formula & space group & system & functional & remark & result & measured \\
\hline
Ag$_2$CO$_3$ (disilver carbonate) & C2/m, #12 & - & PET-MAD-S 1.6+D3(BJ) (machine-learned potential) & doubtful: it relaxed to a cell whose proportions differ from the given one's by over 8% & atomic volume 12.4 Å³ per atom & Ag2CO3 (P21/m): volume = 12.57 Å³/atom (diffraction) \\
GeO$_2$ (germanium(IV) oxide) & I4$_1$/amd, #141 & - & GW (G0W0@PBEsol) & - & computed minimum direct band gap 5.181 eV & GeO2 (rutile, P42/mnm): optical gap = 5.35 eV (direct-allowed transition) \\
PbGe$_2$ & P$\bar{6}$m2, #187 & - & AM05 & - & density of states within about 0.4 eV of the Fermi energy 0.222 states/eV per atom & - \\
Ga$_3$B$_3$N$_5$P & P3m1, #156 & - & r²SCAN+rVV10 & - & unit cell dimension a 2.785 Å; lattice constant c 17.52 Å; density ρ 4.837 g/cm³; mean distance to the closest neighbouring atom 1.709 Å & - \\
GeSb2Se4 & I-4m2 & at 6 GPa & PBEsol & - & atomic volume 23.3 Å³ per atom & - \\
AuCu$_9$In$_2$ & Cmmm, #65 & at 6 gigapascals & PBE & - & unit cell dimension a 5.371 Å; length of lattice vector b 16.05 Å; lattice constant c 3.768 Å; density ρ 10.21 g/cm³; mean distance to the closest neighbouring atom 2.653 Å & - \\
HfSn$_3$Se$_8$ & Cmmm, #65 & at 1.5 gigapascals & PBEsol & - & computed bandgap energy 0.00 eV & - \\
HfZrS4 & P2/m & +2% biaxial strain in the (100) plane & SevenNet-0+D3(BJ) (machine-learned potential) & - & atomic volume 22.1 Å³ per atom & - \\
W$_3$NbO$_8$ & P2/m, #10 & - & LDA & doubtful: it includes the strain energy of another functional's geometry & formation energy -2.39 eV per atom & - \\
WGeO$_4$ & Pnna, #52 & -0.5% (010) biaxial strain & PBE & doubtful & m$_h$* (harmonic average over directions) 2.965 m_e & - \\
orthorhombic lithium magnesium nitride & - & -1.5% (100) biaxial strain & PBEsol & - & maximum first-shell bond length around magnesium 2.159 Å; perpendicular strain ε$_⊥$ along the (100) normal 0.812 % & - \\
Dion–Jacobson layered perovskite CsLaNb$_2$O$_7$ & - & - & PBEsol & doubtful: it includes the strain energy of another functional's geometry & formation energy -3.02 eV per atom & - \\
CsInO$_2$ & P6$_3$/mmc, #194 & - & PBEsol & - & unit cell dimension a 3.416 Å; lattice constant c 13.22 Å; density ρ 6.950 g/cm³; mean distance to the closest neighbouring atom 2.433 Å; min. Cs–1NN distance 2.962 Å; maximum first-shell bond length around cesium 2.962 Å & - \\
NaCuO & P4/mmm & - & PBEsol & doubtful & m$_h$* (harmonic average over directions) 1.844 m_e & - \\
Ba$_2$MnFeO$_6$ & P4/mmm, #123 & - & LDA & - & net magnetic moment μ 0.67 Bohr magnetons per atom & - \\
Sn$_3$GeO$_8$ & Immm, #71 & - & rigid-ion Morse (force field) & - & atomic volume 11.3 Å³ per atom & - \\